First-principles data

r2SCAN run on RhUB4 (Pbam) finished: enthalpy of formation = -0.55 eV/atom
r2SCAN+U+rVV10 run on CoB2O3F2 (Cmc21) finished: enthalpy of formation = -2.50 eV/atom
r2SCAN+D4 run on thiocyanogen (C2/c) finished: calculated smallest direct gap = 2.16 eV
r2SCAN run on FeNaGeF7 (Imma) finished: magnetization M = 0.00 μ_B/atom
r2SCAN+rVV10 run on Al(OH)3 (Cc) finished: average volume per atom = 6.6 Å3/atom; vs experiment: Al(OH)3 (P21/c): volume 7.54 Å³/atom (diffraction)
r2SCAN+D3 run on SbAsO3 (P21/c) finished: average volume per atom = 17.1 Å3/atom; vs experiment: volume 16.22 Å³/atom (diffraction)
PBE run on Zr3Ti2Si3 (P63/mcm) finished: magnetization M = 0.00 μ_B/atom
r2SCAN run on PaGdO4 (I41/amd) finished: maximum local magnetic moment = 6.88 Bohr magnetons, saturation magnetisation μ_0M_s = 0.00 T, energy by which FM order is favored over the best competing order = -1 meV per magnetic atom